SnFe$_{3}$ (space group P6$_{3}$/mmc) (biaxially strained by +0.5% in the (10$\bar{1}$0) plane) was studied in PBEsol, where its c equals 4.275 Å, its theoretical density equals 8.966 g cm⁻³, its average nearest-neighbor distance equals 2.496 Å, its shortest center-to-vertex distance in the Fe coordination polyhedron equals 2.438 Å, its longest center-to-vertex distance in the Fe coordination polyhedron equals 2.933 Å and its strain along the (10$\bar{1}$0) plane normal equals -0.484 %. Experimentally, unstrained SnFe3 (P63/mmc) has a = 5.463, c = 4.355 Å (powder X-ray diffraction).

Within LAK, TiHf$_{4}$Se$_{8}$Te$_{2}$ (space group P3m1) is found to have a near-Fermi-level density of states (DOS, window half-width ≈ 0.4 eV) of 0.237 states/eV per atom.

Within LDA, β-O (biaxially strained by -1% in the (0001) plane) is found to have a net spin moment of 1.0 μB/atom.

Within r2SCAN, In$_{9}$Au$_{3}$SrBa$_{2}$ (space group Fmm2) is found to have a calculated bandgap of 0.0 eV.

VTiO$_{4}$ (space group Pmn2$_{1}$) was studied in PBEsol, where its calculated bandgap equals 0.0 eV.

Within r2SCAN, Ba2PbMnO6 (space group P-3m1) (spins up-up-down) (remark: doubtful) is found to have an energy difference ΔE with respect to the FM-initialised solution of -17.06 meV per Mn atom.

Within HSE06, Ti3Pd5 (space group P4/mmm) is found to have a near-Fermi-level density of states (DOS, window half-width ≈ 0.2 eV) of 0.464 states/eV per atom.

Within HSE06+D3(BJ), C$_{7}$H$_{8}$S (space group P2$_{1}$) (ε$_{biax}$ = +3.6% in the (010) plane, all other strains zero) is found to have a calculated bandgap of 4.8 eV.

Within PBEsol, Pb$_{3}$BeTe$_{3}$S (space group R3m) is found to have a mean atomic volume of 33 Å³/atom.

Within HSE06, NbTlF$_{8}$ (space group Amm2) is found to have a calculated bandgap of 3.3 eV.

Within HSE06, AlWMo$_{4}$ (space group C2/m) (biaxially strained by -2% in the (001) plane) is found to have a near-Fermi-level density of states (DOS, window half-width ≈ 0.2 eV) of 0.384 states/eV per atom, an energy relative to the unstrained structure of 19.38 meV/atom and an average in-plane normal stress (+ tensile, − compressive) of -10.39 GPa.

Within MS-B86bl, Hf5ZrS3 (space group R3) is found to have a mean atomic volume of 19 Å³/atom.

Within GW (G0W0@r²SCAN), CuBC$_{4}$N$_{4}$ (space group P$\bar{4}$3m) is found to have a calculated minimum direct band gap of 5.180 eV.

IrTa$_{9}$ (space group C2/m) was studied in N12, where its near-Fermi-level density of states (DOS, window half-width ≈ 0.2 eV) equals 0.912 states/eV per atom.

Within PET-MAD-S 1.6 (machine-learned potential), Ga$_{2}$Cu$_{4}$N (space group I4$_{1}$/amd) (remark: doubtful: it relaxed to a cell whose proportions differ from the given one's by over 8%) is found to have a bulk modulus B$_{0}$ of 121 GPa.

Within rigid-ion Morse (force field), lakargiite (ZrCaO$_{3}$) (biaxially strained by +0.8% in the (010) plane) is found to have a mean atomic volume of 13 Å³/atom. Measurements on unstrained ZrCaO3 (Pnma) find a volume of 12.87 Å³/atom (diffraction).